Crystal, Space group, Case, Functional, Remark, Result, experiment
IrBiSe, P213, +0.8% uniaxial strain along [111], PBEsol, -, "hole mass (harmonic mean over directions) 0.338 m_e; energy relative to the unstrained cell 0.664 meV/atom; uniaxial stress, positive in tension 1.312 GPa", -
MgZnPbTiO6, R3, -, r2SCAN, doubtful, hole mass (harmonic mean over directions) 1.898 m_e, -
rhombohedral Al₃Ga₃InSb₇, #160, -, r2SCAN, -, hole mass (harmonic mean over directions) 0.133 m_e, -
cubic silver tantalate, -, on the lattice of KTaO3, LDA, -, hole mass (harmonic mean over directions) 1.603 m_e; shear modulus (Hill average) 91.24 GPa; Young's modulus (Hill average) 239.8 GPa; elastic constant C11 442.1 GPa; elastic constant C12 101.1 GPa, -
2H-tungsten disulfide, -, +1.2% shear strain between [11-20] and [1-100], MVS, -, hole mass (harmonic mean over directions) 0.676 m_e, "WS2 (single layer, P63/mmc): hole mass = 0.4 m_e (monolayer, film, 110 K, ARPES)"
triclinic MnCuO₂, #2, -2% uniaxial strain along [100], r2SCAN, doubtful, hole mass (harmonic mean over directions) 2.058 m_e, -
triclinic C₅H₆N₂O₅, #2, -, LDA, -, hole mass (harmonic mean over directions) 2.144 m_e, -
cubic TaYCdSrO₆, #216, on the lattice of SrMgYTaO6, r2SCAN, doubtful, hole mass (harmonic mean over directions) 0.571 m_e, -
tetragonal CdBa₄O₅, #87, on the lattice of Ba4SrO5, rSCAN, doubtful, hole mass (harmonic mean over directions) 1.124 m_e, -
rhombohedral Zn₆PbTe₇, #160, -, r2SCAN, -, hole mass (harmonic mean over directions) 0.351 m_e, -
monoclinic NbTaSc₂N₄O₂, #6, -, HLE16, -, hole mass (harmonic mean over directions) 1.262 m_e, -
hexagonal cesium dichlorobromide, #194, +2% biaxial strain in the (0001) plane, GLLB-SC, doubtful, hole mass (harmonic mean over directions) 2.874 m_e, -